Computed values

crystal & space group & case & functional & remark & result & measured \\
\hline
Pt2AgGa & P4/mmm & - & hybrid DFT (HSE06) & - & density of states within about 0.4 eV of the Fermi level 0.186 states/eV per atom & - \\
Hf4InAl & P-6m2 & - & HSE12 & - & calculated band gap 0.00 eV & - \\
211 MAX phase V$_2$AlC & - & -2% uniaxial strain along [11-20] & DFT (PBEsol) & without LO-TO splitting & top optical phonon 742 cm⁻¹ & - \\
Cs$_2$LiInCl$_6$ & #164 & - & hybrid DFT (HSE06) & - & volume 30.2 Å³ per atom & Cs2LiInCl6 (R-3m): volume 28.02 Å³/atom (diffraction) \\
TiCoCuAl & Pmmm & - & DFT (r2SCAN) & - & density of states within about 0.2 eV of the Fermi level 0.722 states/eV per atom; mean Fermi velocity 3.426 10⁵ m/s & - \\
CdHe$_2$TiF$_6$ & #225 & - & r²SCAN0 & - & calculated band gap 8.13 eV & - \\
ordered VS$_{1.5}$Se$_{0.5}$ & #6 & - & HSE06+D3(BJ) & - & largest spin moment on one atom 1.065 μB & - \\
LaCoP & #109 & -1.6% biaxial strain in the (001) plane & hybrid DFT (HSE06) & - & calculated band gap 0.00 eV & - \\
LaCu2Ga2 & I4/mmm & - & DFT (LDA) & - & calculated band gap 0.00 eV & - \\
SnSiSe4 & I-4 & - & PET-OMat-S (machine-learned potential) & - & energy of formation -0.38 eV per atom & - \\
alpha-Ti & - & +2% uniaxial strain along [0001] & DFT (r2SCAN) & - & resistivity times mean free path, ρλ (in the basal plane) 13.79 10⁻¹⁶ Ω m²; resistivity times mean free path, ρλ (along c) 10.45 10⁻¹⁶ Ω m²; energy relative to the unstrained cell 3.559 meV/atom; uniaxial stress, positive in tension 3.143 GPa & - \\
half-Heusler LiCdP & #216 & - & DFT (LDA) & - & volume 17.7 Å³ per atom & - \\
AgCdInSe$_3$ & #8 & - & PET-OMat-S (machine-learned potential) & - & bulk modulus 44 GPa & - \\
ordered Al$_{0.8}$Ga$_{0.2}$N & #166 & - & DFT (r2SCAN) & - & energy of formation -1.19 eV per atom & - \\
FePtNi$_{10}$ & #12 & -2.4% uniaxial strain along [010] & DFT (PBEsol) & - & lowest optical phonon at the zone centre (negative if imaginary) 106.6 cm⁻¹ & - \\
WCoIr & #44 & - & DFT (PBEsol) & - & volume 13.3 Å³ per atom & - \\
HgMg$_3$S$_3$Se & #160 & - & hybrid DFT (HSE06) & - & calculated band gap 2.09 eV & - \\
MgSnO$_3$ & #74 & - & DFT (r2SCAN) & - & energy of formation -2.19 eV per atom & - \\
RhAg & #164 & - & DFT (r2SCAN) & - & resistivity at 300 K 11.4 μΩ cm & - \\
CsRbGeBr$_4$ & #107 & - & MACE-MPA-0+D3(BJ) (machine-learned potential) & - & volume 38.1 Å³ per atom & - \\
TiNi$_3$In$_2$ & #123 & - & DFT (r2SCAN) & - & resistivity from phonons at 300 K (in the basal plane) 17.44 μΩ cm; resistivity from phonons at 300 K (along c) 60.55 μΩ cm; electron-phonon coupling constant λ 0.309; electrons' mean free path at 300 K 8.272 nm & - \\
CsPbSbBr$_6$ & #149 & - & hybrid DFT (HSE06) & - & calculated band gap 3.50 eV & - \\
Sn2SSeTe2 & #156 & under biaxial strain of +1% in the (0001) plane & r²SCAN-L & - & density of states within about 0.2 eV of the Fermi level 0.195 states/eV per atom & - \\
AgInGa$_4$Te$_4$Se$_4$ & #111 & - & SevenNet-0 (machine-learned potential) & - & bulk modulus 28 GPa & - \\
wurtzite-derived Mg$_2$PN$_3$ & - & +1% biaxial strain in the (100) plane & DD-RSH-CAM & - & calculated band gap 5.95 eV & unstrained Mg2PN3 (Cmc21): band gap 5.0 eV (powder, diffuse reflectance) \\
PdAuNiSn & P3m1 & - & DFT (PBEsol) & - & lowest optical phonon at the zone centre (negative if imaginary) 97.44 cm⁻¹; resistivity from phonons at 300 K (in the basal plane) 14.42 μΩ cm; resistivity from phonons at 300 K (along c) 20.56 μΩ cm; electron-phonon coupling constant λ 0.333; electrons' mean free path at 300 K 8.133 nm & - \\
HfZrPtS6 & P3m1 & - & r²SCAN+D3(BJ) & - & lowest optical phonon at the zone centre (negative if imaginary) 22.92 cm⁻¹ & - \\
BaSrAuSb & #216 & - & DFT (LDA) & - & energy of formation -0.93 eV per atom & - \\
PrNiC$_2$ & #38 & - & MS-B86bl & - & net moment 0.63 μB per atom & - \\
Ba$_2$InPO$_6$ & #225 & +2.25% biaxial strain in the (001) plane & DFT (r2SCAN) & - & energy relative to the unstrained cell 10.17 meV/atom; mean in-plane stress, positive in tension 5.600 GPa & - \\
Mg2SnGeN4 & Pmn21 & - & DFT (r2SCAN) & - & longest distance from Ge to its first shell of neighbours 1.882 Å & - \\
CaY$_2$TiO$_6$ & #146 & - & DFT (PBEsol) & - & volume 13.0 Å³ per atom & - \\